Task: estimate the MACE-MPA-0 (machine-learned potential) result for RuMo3N4 (space group P-6m2).
Answer: lowest optical phonon frequency at Γ (imaginary shown as negative) 38.87 cm^-1

Q: What does PW91 give for CaNi2P2 (space group I4/mmm)?
A: The average DOS within approximately ±0.2 eV of the Fermi level is 0.429 states/eV per atom.

Task: estimate the DFT (PBEsol) result for GaAl2N3 (space group P3m1) (-3% biaxial strain in the (0001) plane).
Answer: incompressibility 238 GPa

Q: What does DFT (PBEsol) give for MgZnTe2 (space group P-4m2)?
A: The cell parameter a is 4.402 Å, the unit-cell edge length c is 6.319 Å, the crystallographic density D_x is 4.676 g/cm³, the mean nearest-neighbour (NN) spacing is 2.680 Å, the shortest Te–X distance (X in the first shell) is 2.650 Å and the maximum first-shell bond length around tellurium is 2.772 Å.

Q: What does WC give for AgLi (space group I41/amd)?
A: The average DOS within approximately ±0.2 eV of the Fermi level is 0.317 states/eV per atom and the average band velocity magnitude at E_F is 8.877 10⁵ m/s.

Q: What does MACE-MPA-0 (machine-learned potential) give for TiTaSi2 (space group P4/mmm)?
A: The VRH shear modulus G is 76.77 GPa, the modulus of elasticity (Hill average) is 191.7 GPa, the elastic stiffness coefficient c11 is 226.4 GPa, the elastic stiffness coefficient c12 is 145.5 GPa, the elastic stiffness coefficient c13 is 9.66 GPa and the elastic stiffness coefficient c33 is 360.3 GPa.

Q: What does DFT (PBEsol) give for rock-salt NaCl (space group Fm-3m) (at 4 GPa) (remark: doubtful; without LO-TO splitting)?
A: The highest phonon wavenumber at q = 0 (without LO–TO splitting) is 223 cm^-1.
As measured, NaCl (Fm-3m) has a highest zone-centre phonon of 164 cm⁻¹ (film, far-infrared transmission).

Task: estimate the DFT (PBEsol) result for Cr3Si-type V3Pt (remark: doubtful).
Answer: ρ(300 K) 150.7 μΩ cm